Computed values

With r²SCAN+U, we obtain for KGe2V3O9 (space group P6_3/mmc) a volume of 13.7 Å³/atom.
Calculations on InIrO4 (space group P2_1/c) with r2SCAN yield a volume of 11.8 Å³/atom.
With r2SCAN, we obtain for Y16InSi31 (space group Fmm2) a volume of 19.4 Å³/atom.
With r2SCAN, we obtain for Fe5Zn3 (space group Cmmm) a volume of 12.3 Å³/atom.
With r²SCAN+rVV10, we obtain for 2H-WS2 (space group P63/mmc) a volume of 18.3 Å³/atom. Measurements on it find a volume of 17.68 Å³/atom (diffraction).
With r2SCAN, we obtain for Cu64B (space group Fm-3m) (nonmagnetic calculation) a volume of 11.4 Å³/atom.
With r2SCAN, we obtain for Mg2CdZnO4 (space group Pmn2_1) a volume of 12.8 Å³/atom.
With r2SCAN, we obtain for AlZr6N4 (space group Cmcm) a volume of 14.4 Å³/atom.
With r²SCAN+rVV10, we obtain for Ba2Ag5Sn3 (space group P4mm) a volume of 26.2 Å³/atom.
With r²SCAN+rVV10, we obtain for fluorite-type PtAl2 (space group Fm-3m) a volume of 17.1 Å³/atom. When PtAl2 (Fm-3m) is measured, the volume is 17.20 Å³/atom (diffraction).
Calculations on Ca5Ta4O15 (space group P-3c1) with r2SCAN yield a volume of 12.6 Å³/atom.
With r²SCANh, we obtain for CaZn7Te8O32 (space group C2) a volume of 11.3 Å³/atom.
With r²SCAN+rVV10, we obtain for BaEr2Te4 (space group Pnma) a volume of 34.5 Å³/atom. Experiment gives it a volume of 34.43 Å³/atom (diffraction).
Calculations on SrZrSi2O7 (space group P2_1/c) with r²SCAN+rVV10 yield a volume of 13.2 Å³/atom. Experimentally, it has a volume of 13.28 Å³/atom (295 K, diffraction).
Calculations on ErTa2N4 (space group Pnma) with r2SCAN yield a volume of 11.6 Å³/atom.
With HSE06, we obtain for K3NO4 (space group Pnma) a volume of 15.6 Å³/atom. As measured, it has a volume of 15.38 Å³/atom (diffraction).